First-principles data

At the HSE06 level, RbHf2N3 [I4/mmm] shows a theoretical Eg^dir of 2.39 eV and a theoretical E_gap with SO coupling of 2.28 eV. At the r2SCAN+rVV10 level, the (011) surface of LiLaCu2Se3 [Pnma] shows a specific surface energy of 0.64 J m⁻². At the r2SCAN+U level, Li4Mn2TiSnO8 [P2221] shows a theoretical Eg^dir of 2.22 eV. At the r2SCAN level, Zr2CdB3 [P-3m1] shows a ΔHf of -0.82 eV/atom. According to r2SCAN+rVV10, LaGaSb2 [C2221] has a V/N of 27.5 Å3/atom. According to r2SCAN+rVV10, the (010) facet of In(OH)2F [Pmn21] has an E_vac − E_VBM (semilocal DFT) of 7.39 eV and a semi-local DFT electron affinity (EA) of 3.66 eV. At the r2SCAN level, the (110) surface of Zr3NbO [Pm-3m] shows a specific surface energy of 1.93 J m⁻². At the r2SCAN level, BN [P-6m2] shows a V/N of 9.3 Å3/atom. As measured, BN (F-43m) has a volume of 5.91 Å³/atom (diffraction). At the r2SCAN level, BaCaNi3Ge2 [Pmma] shows a calculated density of 5.91 g/cm^3, a ΔE vs. competing phases of 44 meV per atom, a cohesive energy Ec of 4.13 eV/atom and a density of states at the Fermi level of 0.53 per eV per atom. According to r2SCAN, Hf2Bi [C2/m] has a net magnetization of 0.00 μ_B/atom. According to r2SCAN, Li2ZnPtTi2O8 [P212121] has a V/N of 10.6 Å3/atom. At the r2SCAN level, the (22-1) facet of Zr3O3N2 [C2] shows a specific surface energy of 1.21 J m⁻². According to G0W0 from r2SCAN (with r2SCAN's spin-orbit coupling added), LiScGeO4 [P4122] has a smallest direct bandgap in single-shot GW (G₀W₀) with spin–orbit effects of 5.96 eV and a theoretical minimum direct gap minus fundamental gap from G0W0 with spin-orbit coupling of 0.00 eV. At the r2SCAN level, BeB12H12 [C2/c] shows a theoretical bandgap energy of 6.15 eV. According to DD-r2SCANH, SF6 [P-3m1] has a theoretical bandgap energy of 14.19 eV. At the DD-r2SCANH with spin-orbit coupling level, senarmontite (Sb2O3) shows a minimum direct energy gap less the fundamental gap with the dielectric-dependent hybrid DD-r²SCANH of 0.23 eV. According to r2SCAN+rVV10, YBi2Cu2O4 [I4/mmm] has a ΔHf of -1.43 eV/atom. According to r2SCAN+rVV10, Sr2GaS3 [C2/m] has a calculated density of 3.54 g/cm^3, a ΔE vs. competing phases of 72 meV per atom and a cohesive energy Ec of 4.54 eV/atom. At the r2SCAN level, KRh3O6 [P-6m2] shows a V/N of 15.4 Å3/atom. At the r2SCAN+rVV10 level, Cr2ZrTe4 [Cm] shows a V/N of 26.1 Å3/atom. At the r2SCAN level, the (310) facet of Ca3MgO [Pm-3m] shows a workfunction of 2.86 eV. At the r2SCAN level, Al8SnO14 [C2/m] shows a calculated density of 4.01 g/cm^3, a ΔE vs. competing phases of 102 meV per atom and a cohesive energy Ec of 6.14 eV/atom. According to r2SCAN, NaCr2O4 [Fd-3m] has a calculated density of 4.16 g/cm^3, a ΔE vs. competing phases of 95 meV per atom, a cohesive energy Ec of 4.96 eV/atom and a density of states at the Fermi level of 0.63 per eV per atom. According to r2SCAN, Ni7RhAs7Se8S [P1] has a calculated density of 7.01 g/cm^3, a ΔE vs. competing phases of 29 meV per atom, a cohesive energy Ec of 3.73 eV/atom and a density of states at the Fermi level of 0.42 per eV per atom. At the r2SCAN+rVV10 level, La3Zn3As3N2 [P21/m] shows a shear modulus of 31 GPa and a Young modulus of 81 GPa. According to r2SCAN+rVV10, TeO2 [Pbcn] has a ΔHf of -1.01 eV/atom. When TeO2 (P41212) is measured, the formation enthalpy is -323.42 kJ/mol (298 K). At the r2SCAN level, Ti5PtB8 [Pmmm] shows a calculated density of 6.49 g/cm^3, a ΔE vs. competing phases of 27 meV per atom, a cohesive energy Ec of 6.69 eV/atom and a density of states at the Fermi level of 0.23 per eV per atom. According to PBEsol, at the ground state's structure, GdH9C6O9 [P21] has an estimated energy of the trivalent cerium 5d state below the bottom of the conduction band of 0.52 eV. At the r2SCAN+rVV10 level, IrN3F3 [P212121] shows a calculated density of 4.83 g/cm^3, a ΔE vs. competing phases of -17 meV per atom and a cohesive energy Ec of 4.44 eV/atom. At the r2SCAN level, Zn2OSe [I-42d] shows a shear modulus of 35 GPa and a Young modulus of 95 GPa. According to r2SCAN, the (100) facet of full-Heusler Fe2VAl (nonmagnetic calculation) (remark: may be polar) has a specific surface energy of 3.85 J m⁻². At the r2SCAN level, Ta2WAu [Cmme] shows a V/N of 17.2 Å3/atom.